Simulation summary

HSE06 hybrid DFT run on cadmium metastannate (Pnma) finished: computed band gap = 2.6 eV [measured: optical gap 3.0 eV (at an unstated temperature)]
r2SCAN meta-GGA run on Na₂RuSbO₆ (C2/m) finished: largest atomic moment = 1.57 μB, magnetisation = 0.00 T, lead of parallel spins over the best other order = -3 meV per magnetic atom
r2SCAN meta-GGA run on Fe₂CoGa (P4/mmm) finished: magnetic moment = 1.7 μB/atom [measured: Fe2CoGa (L2_1, Fm-3m): saturation moment per atom 1.27 μB]
HSE06 hybrid DFT run on RbK2AuSi4 (Pmmn) finished: computed band gap = 1.3 eV
r2SCAN meta-GGA run on B2 ScAl (Pm3̄m) finished: density = 3.12 g/cm³, energy above competing phases = 7 meV/atom, cohesive energy = 4.28 eV/atom, states at Fermi level = 0.36 per eV per atom
r2SCAN+rVV10 run on CsFeF₄ (P4/mbm) finished: largest atomic moment = 3.94 μB, magnetisation = 0.00 T, lead of parallel spins over the best other order = -129 meV per magnetic atom
r2SCAN meta-GGA run on KNaSO₄ (P3m1) finished: volume = 14 Å³/atom [measured: volume 13.96 Å³/atom (diffraction)]
r2SCAN meta-GGA run on RuO(PO4) (P4/n) finished: computed least direct gap = 0.87 eV
r2SCAN meta-GGA run on SrMnCu₂As₂ (P4/nmm) finished: formation energy = -0.5 eV/atom
HSE06 hybrid DFT run on Rb₃Au₃Sb₂ (R3̄m) finished: computed least direct gap = 1.70 eV
r2SCAN+U run on Lu3Fe5O12 (Ia-3d) finished: volume = 12 Å³/atom
r2SCAN meta-GGA run on CaPdSb (P63/mmc) finished: volume = 25 Å³/atom
r2SCAN meta-GGA run on CuAu-ordered GaAlAs₂ (P4̄m2) finished: strongest infrared line = 354 cm⁻¹, strength of the strongest infrared line = 488 km/mol per formula unit, strength per volume of all the infrared lines = 11.45 km/mol per Å³, share of the strongest infrared line in the strength of all = 47 %, highest vibration at Γ, without the longitudinal shift = 374 cm⁻¹
r2SCAN+rVV10 run on manganese nickel nitride (P4/nmm) finished: largest atomic moment = 3.54 μB, magnetisation = 0.00 T, size of the spin polarisation at Fermi level = 0.0 %, lead of parallel spins over the best other order = -162 meV per magnetic atom
r2SCAN+rVV10 run on ordered La₂SnBr₀.₅Cl₁.₅ (P3m1), gap: HSE06, wavelength: 589, thickness: 500 finished: computed Kane energy of the transition across the least direct gap = 0.39 eV
r2SCAN meta-GGA run on AgCu₃O₄ (R3̄) finished: formation energy = -0.5 eV/atom
r2SCAN+U run on titanium difluoride (P4₂/mnm) finished: density = 3.56 g/cm³, energy above competing phases = 83 meV/atom [measured: TiF2 (phase not stated): density 3.79 g/cm³ (powder, 298 K)]
r2SCAN meta-GGA run on LiFe₆Ge₆ (P6/mmm) finished: magnetic moment = 0.0 μB/atom
r2SCAN meta-GGA run on SrCo₂H₆ (P4/mmm) finished: volume = 9 Å³/atom
GGA-PBE run on beta-tin Ge (I41/amd) finished: volume = 19 Å³/atom [measured: Ge (Fd-3m): volume 22.64 Å³/atom (298 K, diffraction)]
r2SCAN meta-GGA run on RbInH₂ (Cmcm) finished: electronic permittivity by r2SCAN = 5.46
HSE06 hybrid DFT run on ordered Na₀.₄Li₀.₆BO₂ (P2₁/c) finished: volume = 10 Å³/atom
diffusion Monte Carlo on cohesion (with LDA's fixed nodes, against r2SCAN) run on Ca3AsN (Pnma) finished: correction by diffusion Monte Carlo to the cohesive energy = -0.22 eV per atom
r2SCAN+U run on Cs2NiPdF6 (P4/mmm) finished: density = 5.76 g/cm³, energy above competing phases = 32 meV/atom